Calculated properties

ordered In0.625Ga0.375Se (P3m1) by r2SCAN+D3(BJ) → a-axis lattice constant 3.917 Å, unit-cell parameter c 33.24 Å
BiLa3O (R-3m), F atom occupying an O lattice site, on 1 of 7 sublattice sites by r2SCAN → a-axis lattice constant 7.186 Å, unit-cell parameter c 8.791 Å, average nearest-neighbor distance at the 6-coordinate dopant site 2.605 Å, relative change in volume per atom 0.489 %
La2BiTe (I41/amd) by r2SCAN → a-axis lattice constant 6.578 Å, unit-cell parameter c 13.17 Å, mass density 7.162 g/cm3, mean nearest-neighbour distance 3.280 Å, minimum distance between any two atoms 3.277 Å
AuPtBaAs2 (Cmme), Rb atom occupying a Ba lattice site, on 1 of 6 sublattice sites by r2SCAN → a-axis lattice constant 6.516 Å, b lattice parameter 6.518 Å, unit-cell parameter c 10.32 Å, average nearest-neighbor distance at the 18-coordinate dopant site 3.527 Å, relative change in volume per atom -0.193 %
corundum-type indium sulphide, Te atom occupying an In lattice site, on 1 of 16 sublattice sites by r2SCAN → a-axis lattice constant 6.629 Å, unit-cell parameter c 17.88 Å, average nearest-neighbor distance at the 6-coordinate dopant site 2.690 Å, relative change in volume per atom 1.659 %
ZnAuSrSi2 (I-4m2) by r2SCAN → a-axis lattice constant 4.314 Å, unit-cell parameter c 10.35 Å, mass density 7.003 g/cm3, mean nearest-neighbour distance 2.636 Å, minimum distance between any two atoms 2.383 Å
SnCsTe2S (P-1) by r2SCAN → a-axis lattice constant 7.336 Å, b lattice parameter 8.146 Å, unit-cell parameter c 8.339 Å
ordered Cs1.5Rb0.5HgSn (Pm), K atom occupying a Rb lattice site, on 1 of 4 sublattice sites by r2SCAN → a-axis lattice constant 7.037 Å, b lattice parameter 7.182 Å, unit-cell parameter c 7.570 Å, average nearest-neighbor distance at the 15-coordinate dopant site 4.307 Å, relative change in volume per atom -0.612 %
Zr2Mg, (10-11)-cut slab, thickness ≈ 14 Å by PBEsol → a-axis lattice constant 3.189 Å, b lattice parameter 7.936 Å, mean nearest-neighbour distance 3.035 Å, thickness d from the bottommost to the topmost atom 11.53 Å
calcium tungsten oxide (CaWO4) (C2/c), Sb atom occupying a W lattice site, on 1 of 4 sublattice sites by r2SCAN (remark: doubtful) → a-axis lattice constant 7.388 Å, b lattice parameter 11.22 Å, unit-cell parameter c 5.222 Å, relative change in volume per atom -0.253 %
Cu6SnWSe8 (I-4m2) by PBEsol → a-axis lattice constant 7.921 Å, unit-cell parameter c 11.18 Å
La3PdAl3Si2 (P31m), Cu substituting for Si, 1 in 12 by r2SCAN → a-axis lattice constant 7.226 Å, unit-cell parameter c 4.432 Å, average nearest-neighbor distance at the 9-coordinate dopant site 3.007 Å, relative change in volume per atom -0.294 %
SnPb6Te7 (R-3) by r2SCAN → a-axis lattice constant 12.18 Å, unit-cell parameter c 11.34 Å
pyrite-type GeN2 (Pa-3) by r2SCAN → a-axis lattice constant 4.678 Å [expt.: a = 4.67 Å]
indium germanate (In2Ge2O7) (Fd-3m), Hg atom occupying an In lattice site, on 1 of 8 sublattice sites by r2SCAN → a-axis lattice constant 9.772 Å, average nearest-neighbor distance at the 2-coordinate dopant site 2.225 Å, relative change in volume per atom 1.036 %
gurimite (barium orthovanadate) by HSE06 → a-axis lattice constant 5.806 Å, unit-cell parameter c 21.26 Å [expt.: a = 5.762, c = 21.287 Å (diffraction)]